{"compound": "indium gallium zinc oxide (ZnInGaO4)", "space_group": "R3m", "method": "DD-r2SCANH with spin-orbit coupling", "theoretical band gap [eV]": 4.0, "observed": "ZnInGaO4 (R-3m): band gap = 3.27 eV (powder, optical gap)"}
{"compound": "ordered CdSe0.2S0.8", "space_group": "Cmc21", "method": "HSE06", "theoretical band gap [eV]": 2.1}
{"compound": "CaBi2Se4", "space_group": "R-3m", "method": "HSE06", "theoretical band gap [eV]": 1.2}
{"compound": "Gd3CuO6", "space_group": "P-1", "method": "HSE06", "theoretical band gap [eV]": 2.2}
{"compound": "arsenic pentaselenide (As2Se5)", "space_group": "Fdd2", "method": "HSE06", "theoretical band gap [eV]": 2.4}
{"compound": "BaHfN2", "space_group": "P4/nmm", "method": "DD-RSH-CAM with spin-orbit coupling", "theoretical band gap [eV]": 2.5, "observed": "band gap = 2.17 eV (polycrystal, optical absorption edge)"}
{"compound": "Mg3Cd8Zn4SnTe16", "space_group": "I-4", "method": "G0W0 with spin-orbit coupling", "theoretical band gap [eV]": 1.0}
{"compound": "Rb2Cu2SnTe4", "space_group": "Ibam", "method": "r2SCAN+rVV10", "theoretical band gap [eV]": 0.7}
{"compound": "Zn3(AsO4)2", "space_group": "P21/c", "method": "HSE06", "theoretical band gap [eV]": 4.3}
{"compound": "K3DyAs2S8", "space_group": "C2/c", "method": "HSE06", "remark": "4f levels left out", "theoretical band gap [eV]": 2.8}
{"compound": "SbB3O6", "space_group": "C2", "method": "DD-r2SCANH with spin-orbit coupling", "theoretical band gap [eV]": 6.8}
{"compound": "Mg15PdSi8O32", "space_group": "R-3m", "method": "r2SCAN0", "theoretical band gap [eV]": 4.9}
{"compound": "Mn2Ti3O8", "space_group": "C2/m", "method": "HSE06", "theoretical band gap [eV]": 3.0}
{"compound": "CuSbSe", "space_group": "Pnma", "method": "HSE06", "theoretical band gap [eV]": 0.5}
{"compound": "Sc3OsC4", "space_group": "Immm", "method": "r2SCAN", "theoretical band gap [eV]": 0.0}
{"compound": "LiCuAl2Te4", "space_group": "I-4", "method": "HSE06", "theoretical band gap [eV]": 2.6}